First-principles data

When fcc Ti is calculated with r²SCAN, the second-order elastic constant C44 is 65.23 GPa, the Poisson's ratio from the Hill-averaged bulk and shear moduli is 0.341, the aggregate compressional wave velocity V_P is 5.999 km/s, the speed of sound (shear waves, polycrystal) is 2.950 km/s and the θ_D from the mean sound velocity is 381.0 K. As measured, Ti (P63/mmc) has a transverse speed of sound of 3.125 km/s (polycrystal, 295 K). As measured, Ti (hcp, P63/mmc) has a Debye temperature of 426 K (0 K, calorimetric). As measured, Ti (phase not stated) has a longitudinal speed of sound of 6070 m/s (polycrystal, 293 K, isotropic, unbounded solid). As measured, Ti (α hcp, P63/mmc) has a Poisson's ratio of 0.32.
We ran optB88-vdW on ZnSnO2 (P4mm) and found that its V/N is 17.3 Å³/atom.
When SeI2 (P42/mnm) is calculated with r²SCAN+D3(BJ), the hole effective mass (harmonic mean over directions) is 1.326 mₑ, the second-order elastic constant C11 is 10.66 GPa, the second-order elastic constant C12 is 10.75 GPa, the second-order elastic constant C13 is 2.89 GPa and the second-order elastic constant C33 is 52.55 GPa.
When Sn3S5Se (P3m1) is calculated with r²SCAN+rVV10, the calculated E_g^dir is 1.626 eV.
We ran LDA on a sheet of HfS2 and found that its calculated E_g^dir is 1.897 eV.
We ran PBE on Zr5C2N3 (R-3m) (remark: doubtful: it includes the strain energy of another functional's geometry) and found that its formation energy is -1.50 eV per atom.
When cubic SrSnO3 (Pm-3m) (at 10 GPa) is calculated with GW (G0W0@PBE), the calculated bandgap is 3.79 eV. Experimentally, SrSnO3 (Pnma) at ambient pressure has a band gap of 3.9 eV (powder, 295 K, UV-Vis-NIR reflectance).
When NbAs (No. 109) (+2% biaxial strain in the (001) plane) is calculated with PBEsol, the lattice parameter along the a axis is 3.507 Å, the lattice parameter c is 11.35 Å, the density ρ is 7.981 g cm⁻³, the average nearest-neighbor distance ⟨d_NN⟩ is 2.613 Å, the smallest first-neighbour distance of arsenic is 2.613 Å and the first-shell As bond distance (max.) is 2.639 Å. Measurements on unstrained NbAs (NbAs type, I41md) find a = 3.452, c = 11.68 Å. Measurements on unstrained NbAs (tetragonal, I41md) find a density of 7.93 g/cm³.
When Li2TaNbO6 (No. 5) (-0.5% uniaxial strain along [010]) is calculated with PBE, the lattice parameter along the a axis is 5.107 Å, the lattice constant b is 9.674 Å, the lattice parameter c is 5.146 Å, the density ρ is 5.104 g cm⁻³, the average nearest-neighbor distance ⟨d_NN⟩ is 1.985 Å and the smallest first-neighbour distance of niobium is 1.960 Å.
We ran GFN1-xTB (tight binding) on brookite TiO2 (No. 61) (-0.8% biaxial strain in the (010) plane) and found that its strain-induced change in total energy is 0.990 meV/atom and its mean in-plane normal stress in the tension-positive convention is -2.059 GPa.
We ran MACE-MPA-0 (machine-learned potential) on IrPtNi2Si4 (No. 6) (+2.4% biaxial strain in the (100) plane, other dimensions held) and found that its strain-induced change in total energy is 16.67 meV/atom and its mean in-plane normal stress in the tension-positive convention is 7.623 GPa.
When CoAl (No. 25) (-2.25% uniaxial strain along [001]) is calculated with PBE, the V/N is 12.2 Å³/atom.
When SrTiSi2 (No. 26) is calculated with PBEsol, the formation energy is -0.34 eV per atom.
When Ga5AlN6 (No. 156) (-0.5% uniaxial strain along [11-20]) is calculated with GFN1-xTB (tight binding), the strain-induced change in total energy is 0.146 meV/atom and the applied uniaxial stress (σ > 0 for tension) is -0.733 GPa.
We ran PBE on Hf3Zr3CN5 (P2/m) and found that its V/N is 12.1 Å³/atom.
We ran PBE on Ba2SnTiO6 (No. 38) (+1.5% uniaxial strain along [001]) (remark: doubtful) and found that its hole effective mass (harmonic mean over directions) is 1.110 mₑ.
We ran PBE on hcp Sc and found that its N(E) within ~0.2 eV of E_F is 2.012 states/eV per atom, its isotropically averaged Drude plasma energy is 3.771 eV, its basal-plane Drude plasma energy ħω_p is 3.082 eV, its intraband plasma frequency ω_p (E ∥ c) is 4.866 eV, its ρ × λ (directional average) is 9.037 10⁻¹⁶ Ω m² and its (ρλ)_ab is 14.17 10⁻¹⁶ Ω m².
When Hf2Ta3C5 (R-3m) is calculated with RPBE, the V/N is 11.9 Å³/atom.
We ran PBE on Na2NbSbO6 (No. 148) (R-3 order with 100% unlike pairs) and found that its configurational energy (R3 ordering taken as zero) is 1.639 meV/atom.
When Ru5NiGe3Si3 (No. 44) (+2.4% uniaxial strain along [010], other dimensions held) is calculated with PET-OMAD-S (machine-learned potential), the strain-induced change in total energy is 7.086 meV/atom and the applied uniaxial stress (σ > 0 for tension) is 7.129 GPa.
We ran PBEsol on ZrTi2Hf2N5 (No. 160) and found that its calculated bandgap is 0.00 eV.
We ran r²SCAN+D3(BJ) on In3TeSeS (Cm) (at 1.5 GPa) and found that its hole effective mass (harmonic mean over directions) is 0.256 mₑ.
We ran HSE06 on GeTi3O8 (No. 47) and found that its calculated bandgap is 2.99 eV.
When Al2TaNbO8 (No. 8) (+1.5% biaxial strain in the (001) plane, other dimensions held) is calculated with LDA, the calculated bandgap is 3.53 eV.